Computed values

formula & symmetry & system & experiment & functional & calculated minimum direct band gap [eV] \\
\hline
K2SiAsP & Ima2 & [001] axis strained uniaxially by -0.8% & - & r²SCAN50 & 4.560 \\
Pb3SeOI2 & Cm & - & - & r²SCAN+rVV10 & 1.919 \\
MgCdHg2Se4 & P3m1 & -1% biaxial strain in the (0001) plane & - & hybrid DFT (HSE06) & 0.577 \\
Ga2Al2AsSb3 & C2 & - & - & hybrid DFT (HSE06) & 1.356 \\
carbon tetrafluoride & C2/c & P = 8 GPa & - & HISS & 14.71 \\
GeBi2Te4 & R-3m & [11-20] axis strained uniaxially by -3.6% & unstrained GeBi2Te4 (R-3m): band gap = 0.2 eV & B1WC & 1.147 \\
calcite-type gallium borate & R-3c & - & - & MGGAC & 5.451 \\
LaYTa2O8 & P2 & [010], [001] shear strain component = +2.4% & - & BLYP & 4.217 \\
Pb4GeSe2Te3 & I4mm & - & - & DFT (r2SCAN) & 1.009 \\
alpha-gallium oxide & - & [0001], [11-20] shear strain component = +2.25% & unstrained Ga2O3 (α (corundum), R-3c): smallest direct gap = 5.3 eV & DFT (r2SCAN) & 3.710 \\
Sn2SeTe & Pmn21 & - & - & r²SCANh & 1.353 \\
HfO3 & Cmcm & biaxially strained by -1% in the (010) plane & - & r²SCAN+D3(BJ) & 3.845 \\
Ca3V2O8 & C2 & - & Ca3V2O8 (R3c): optical gap = 3.55 eV (powder, UV-vis diffuse reflectance onset) & r²SCANh & 4.931 \\
C3HClS3 & P2_1/c & - & - & DD-r²SCANH & 4.071 \\
Si2PN3 & P2_1 & - & - & DFT (PBEsol) & 2.256 \\
monoclinic sodium antimony disulfide & - & initial space group C2/c & NaSbS2 (alloy, Fm-3m): smallest direct gap = 2.0 eV (film, optical absorption) & HSE06@PBE & 1.444 \\
ordered CdS0.5Se0.5 & R-3m & [1-100], [11-20] shear strain component = +1.5% & - & DFT (r2SCAN) & 0.317 \\
C2N4O4Te3 & C2/c & +3% uniaxial strain along [100] & - & HSE06+D3 & 1.310 \\
LaY3Hf4O14 & R-3m & biaxially strained by -0.5% in the (0001) plane & - & TPSSh & 4.625 \\
K2TlInSb2 & Cm & using the K2AlInSb2 cell parameters & - & DFT (PBEsol) & 0.432 \\
Ag2SiS3 & P2_1/c & [010] axis strained uniaxially by +1% & - & ωB97X & 7.482 \\
La2Hf2SiO9 & C2/m & on the lattice of La2Ti2SiO9 & - & evGW@r²SCAN & 6.785 \\
InLiO2 & P6_3/mmc & - & - & hybrid DFT (HSE06) & 3.404 \\
Cd4BeS5 & I-4m2 & - & - & DFT (r2SCAN) & 1.810 \\